Simulation summary

SrAg$_{2}$Ga (space group R$\bar{3}$m, No. 166), -0.8% uniaxial strain along [1-100] by DFT-PBEsol => lowest optical phonon frequency at Γ (imaginary shown as negative) 47.21 cm^-1
Pb$_{2}$In$_{2}$O$_{5}$ (space group P4/mmm, No. 123), on the lattice of Ba2In2O5 by DFT-r2SCAN => lowest optical phonon frequency at Γ (imaginary shown as negative) -158.3 cm^-1
CrSe$_{2}$ (space group Pa$\bar{3}$, No. 205), on the lattice of CrS2 by PBEsol+DMFT => largest long-lived d-shell local moment in the paramagnetic state 2.519 μB, largest unscreened (instantaneous) d-shell local moment 2.925 μB
ordered Rb$_{0.5}$Na$_{0.25}$K$_{0.25}$H (space group Cmmm, No. 65) by DFT-HSE06 => computed lowest direct band-gap energy E$_{dir}$ 3.621 eV
Ca$_{4}$TeO$_{3}$ (space group Pm$\bar{3}$m, No. 221) by DFT-HSE06 (remark: doubtful: it includes the strain energy of another functional's geometry) => formation enthalpy -2.0 eV per atom
SiO2 (space group P21/c) by DFT-r2SCAN => volume per atom 14 Å^3/atom; vs experimental value: SiO2 (P3121): volume = 12.58 Å³/atom (diffraction)
ordered CdS$_{0.2}$Te$_{0.8}$ (space group I$\bar{4}$, No. 82) by r2SCAN+rVV10 => volume per atom 32 Å^3/atom
BaPt$_{2}$Zn$_{2}$ (space group I4/mmm, No. 139), at 3 GPa by DFT-PBEsol (remark: without LO-TO splitting) => top zone-centre optical mode 184 cm^-1
SrYSi (space group P4/nmm, No. 129) by DFT-PBEsol => basal-plane resistivity scaling figure of merit (ρ$_{0λ}$) 19.36 10⁻¹⁶ Ω m², ρ × λ parallel to the c axis 23.60 10⁻¹⁶ Ω m², ν$_{H}$ 0.307, aggregate compressional wave velocity V$_{P}$ 4.132 km/s, polycrystalline shear wave velocity 2.180 km/s, Θ$_{D}$ (elastic) 235.1 K
MoAg$_{2}$ (space group R$\bar{3}$m, No. 166) by BEEF-vdW => formation enthalpy 0.4 eV per atom
PbMgS$_{2}$ (space group C2/m, No. 12) by HLE16 => harmonic average of the effective mass of holes over crystal directions 0.439 m_0
CdO (space group Fm$\bar{3}$m, No. 225), -1.6% biaxial strain in the (001) plane by DFT-HSE06 => computed energy gap 0.8 eV; vs experimental value: unstrained CdO (Fm-3m): optical gap = 2.1 eV (mostly optical gaps, may exceed electronic gap)
Ga4Al2BAs7 (space group R3m) by DFT (LDA) (remark: doubtful: the gap is so narrow that the bands may be crossed or inverted) => computed energy gap 0.1 eV
Li$_{3}$YAs$_{2}$ (space group P$\bar{3}$m1, No. 164) by vdW-DF2 => volume per atom 19 Å^3/atom
HfPdAgAl (space group F-43m), at 5 GPa by DFT-PBEsol (remark: without LO-TO splitting) => top zone-centre optical mode 245 cm^-1
SrZrF$_{6}$ (space group Fm$\bar{3}$m, No. 225) by DFT-PBEsol (remark: doubtful) => harmonic average of the effective mass of holes over crystal directions 5.886 m_0
ordered HgSe$_{0.5}$S$_{0.25}$Te$_{0.25}$ (space group Amm2, No. 38) by DFT-PBEsol => formation enthalpy -0.2 eV per atom
HfZrTiS6 (space group Cm, monoclinic), -1.2% uniaxial strain along [010] by r2SCAN+rVV10 => computed lowest direct band-gap energy E$_{dir}$ 0.720 eV
baddeleyite-type TiO$_{2}$, +3% biaxial strain in the (001) plane, other dimensions held by B3PW91 => computed lowest direct band-gap energy E$_{dir}$ 4.218 eV; vs experimental value: unstrained TiO2 (anatase, I41/amd): smallest direct gap = 3.98 eV (experiment quoted from earlier work)
KLa2NbO6 (space group C2/m), +3% biaxial strain in the (010) plane, other dimensions held by PET-OMat-S (machine-learned potential) => lowest optical phonon frequency at Γ (imaginary shown as negative) 74.38 cm^-1
CdTiBr$_{6}$ (space group R$\bar{3}$, No. 148) by SevenNet-l3i5 (machine-learned potential) => isotropic shear modulus μ (Hill approximation) 9.11 GPa, Young's modulus (Voigt–Reuss–Hill average) 23.35 GPa, elastic stiffness c11 26.54 GPa, elastic stiffness c12 8.41 GPa, elastic stiffness c13 14.31 GPa, elastic stiffness c33 39.08 GPa
Lu$_{2}$BiSbO$_{6}$ (space group R3, No. 146), +1% biaxial strain in the (0001) plane, other dimensions held by HSE06+BSE => n at 589 nm including e–h interaction 2.356
ordered Sn$_{3}$Te$_{0.5}$Se$_{1.5}$ (space group Amm2, No. 38) by r2SCAN+rVV10 => formation enthalpy -0.1 eV per atom
CsCl-type LaZn (space group Pm$\bar{3}$m, No. 221) by mBEEF => N(E) within ~0.2 eV of E$_{F}$ 1.025 states/eV per atom, Fermi velocity averaged over the Fermi surface 4.005 10⁵ m/s
NaInSnO$_{4}$ (space group I$\bar{4}$, No. 82), on the lattice of NaInGeO4 by DFT-r2SCAN => lowest optical phonon frequency at Γ (imaginary shown as negative) 128.9 cm^-1, one-third of the trace of the high-frequency dielectric tensor 3.225, long-wavelength index of refraction (isotropic average) 1.796, Δn (n$_{e}$ − n$_{o}$) 0.064
HfTiMoPt (space group P4mm, No. 99) by DFT-r2SCAN (remark: without LO-TO splitting) => top zone-centre optical mode 281 cm^-1
CaTiPt2Ge (space group I-4m2) by HISS => lowest optical phonon frequency at Γ (imaginary shown as negative) 90.68 cm^-1
B-Ta2O5 (space group C2/c), -1% biaxial strain in the (001) plane by DFT-r2SCAN => lattice constant a 12.69 Å, b-axis lattice constant 4.818 Å, c-axis lattice parameter 5.577 Å, crystal density 8.861 g/cm3, mean nearest-neighbour (NN) spacing 1.885 Å, shortest bond length from O to its first coordination sphere 1.834 Å; vs experimental value: Ta2O5 (C2/c): a = 12.785, b = 4.854, c = 5.528 Å (X-ray powder diffraction, on the paper's own axes); unstrained Ta2O5 (phase not stated): density = 8.2 g/cm³ (given as specific gravity)
YScF6 (space group Fm-3m) by DFT (LDA) => ν$_{H}$ 0.327
Ca$_{2}$Rh$_{3}$Pd (space group R$\bar{3}$m, No. 166) by DFT-HSE06 => formation enthalpy -0.5 eV per atom
ordered Al$_{0.5}$In$_{0.5}$SiS$_{3}$ (space group Cm, No. 8), -1.2% uniaxial strain along [100] by MVS => computed lowest direct band-gap energy E$_{dir}$ 2.135 eV
Mg$_{2}$ScNi$_{3}$ (space group P4/mmm, No. 123) by DFT-PBEsol => bulk modulus B 101 GPa